{"compound": "defect chalcopyrite CdGa2S4", "space_group": "I-4, tetragonal", "method": "B3LYP", "volume per atom [Å³/atom]": 24, "experimental value": "volume 22.37 Å³/atom (diffraction)"}
{"compound": "B2 ScAg", "space_group": "Pm-3m", "method": "PET-MAD (a learned potential that was trained on r2SCAN), at its own relaxed structure and not DFT's", "ΔE_f [eV atom⁻¹]": -0.3, "experimental value": "formation enthalpy -52.5 kJ/mol"}
{"compound": "monoclinic Hg3Se2Br2", "space_group": "C2/m, monoclinic", "method": "revPBE", "remark": "it relaxed far from the starting structure", "volume per atom [Å³/atom]": 38, "experimental value": "volume 28.79 Å³/atom (diffraction)"}
{"compound": "B1 YN", "method": "r2SCAN meta-GGA", "volume per atom [Å³/atom]": 15, "experimental value": "volume 14.65 Å³/atom (diffraction)"}